| Crystal | Space group | System | measured | Functional | Remark | Result |
|---|---|---|---|---|---|---|
| GeSi₇ | R3m, No. 160 | - | - | revTPSS | - | harmonic mean of the directional hole effective masses 0.211 m0 |
| In₃AsSb₂ | I4̄m2, No. 119 | - | - | DFT-PBE | - | lowest zone-center optical phonon frequency (negative if imaginary) 37.60 1/cm |
| ZrO2 | P42/nmc | +1% biaxial strain in the (110) plane | ZrO2 (tetragonal, P42/nmc): smallest direct gap = 5.87 eV (film, nanostructure, 5 nm layers in Al2O3 nanolaminate, Al2O3 absorption subtracted, optical transmission and reflection) | DFT-PBEsol | - | calculated E_g (direct) 4.039 eV |
| Ag₂CuBr₃ | P3̄m1, No. 164 | - | - | PBE+D3(BJ) | - | volume 22.0 Å3/atom |
| Mg₂Cd₂SSeTe₂ | Pmm2, No. 25 | -0.5% isotropic strain within the (001) plane | - | DFT (r2SCAN) | - | longest center-to-vertex distance in the Mg coordination polyhedron 2.772 angstrom; ε_⊥ (normal to the (001) plane) 0.724 % |
| LiAgCl2 | R3m | - | - | DFT-PBEsol | - | static dielectric constant ε_0 5.5 |
| GdNiGa₂Al₂ | Cmcm, No. 63 | - | - | PBE+U | - | volume 17.6 Å3/atom |
| wurtzite indium monoarsenide | P6₃mc, No. 186 | +1% isotropic strain within the (112̄0) plane | - | PBE+D3 | - | lowest zone-center optical phonon frequency (negative if imaginary) 38.61 1/cm |
| matlockite-type BaFCl | - | - | - | PBE+rVV10L | - | calculated bandgap energy 5.36 eV |
| As₄P₃I₃ | - | two-dimensional (2D) nanosheet | - | PBEsol+D3 | doubtful | valence band maximum below the vacuum level 5.37 eV |
| HfSeTe | P3m1 | - | - | LAK | doubtful: it includes the strain energy of another functional's geometry | formation energy -1.11 eV atom⁻¹ |
| Ni₂Ge (dinickel germanide) | P6₃/mmc, No. 194 | under an applied pressure of 10 GPa | Ni2Ge (NiAs type, P63/mmc) at ambient pressure: a = 3.95, c = 5.04 Å (composition may deviate from nominal) | DFT-PBE | - | lattice parameter a 3.969 angstrom; unit-cell edge length c 4.991 angstrom; crystallographic density D_x 9.267 g/cm³; mean distance to the closest neighbouring atom 2.360 angstrom; minimum distance from Ge to its nearest neighbors 2.292 angstrom; longest center-to-vertex distance in the Ge coordination polyhedron 2.609 angstrom |
| cubic Laves phase ThRu₂ | - | - | volume = 18.67 Å³/atom (diffraction) | DFT-PBEsol | - | volume 18.1 Å3/atom |
| RuAs₄ | P1̄, No. 2 | - | - | hybrid DFT (HSE06) | - | calculated bandgap energy 1.10 eV |
| cubic strontium titanium oxide | - | [111] axis strained uniaxially by -3% | unstrained SrTiO3 (Pm-3m): volume = 11.91 Å³/atom (diffraction) | MACE-MPA-0 (machine-learned potential) | - | volume 12.1 Å3/atom |
| Na₂MgMn₃O₈ | R3̄m, No. 166 | - | - | PW91 | - | net magnetization 0.64 Bohr magnetons per atom |
| Al₅NP₃As | Imm2, No. 44 | - | - | PET-OMat-S (machine-learned potential) | - | formation energy -0.60 eV atom⁻¹ |
| Li₃AuMn₂O₄ | Fddd, No. 70 | - | - | PBE+U | - | largest local magnetic moment (spin contribution) 4.360 Bohr magnetons |
| Ir₁₁Ni | P6̄m2, No. 187 | - | - | DFT (r2SCAN) | - | volume 14.0 Å3/atom |
| Pb₂SnTiO₆ | P4mm, No. 99 | under an applied pressure of 3 GPa | - | hybrid DFT (HSE06) | - | calculated E_g (direct) 3.244 eV |
| HgS (mercury(II) sulfide) | P3₂21, No. 154 | lattice parameters set to HgSe values | - | DFT-PBE | - | lowest zone-center optical phonon frequency (negative if imaginary) 31.27 1/cm |
| AlTaO₄ (aluminum orthotantalate) | P1, No. 1 | - | - | DFT (r2SCAN) | - | calculated bandgap energy 4.15 eV |
| TiTaO₄ | Cmmm, No. 65 | - | - | DFT (r2SCAN) | - | D(E_F) 0.486 states/eV per atom; spin polarization near E_F 79.00 %; largest local magnetic moment (spin contribution) 0.548 Bohr magnetons |
| Fe₇Pt₈Pd | Cmmm, No. 65 | - | - | DFT-PBEsol | - | crystallographic density D_x 15.71 g/cm³; mean distance to the closest neighbouring atom 2.637 angstrom; lattice parameter a 10.78 angstrom; cell parameter along the b axis 14.98 angstrom; unit-cell edge length c 2.694 angstrom; mean distance between the palladium site and the 12 closest atoms 2.726 angstrom |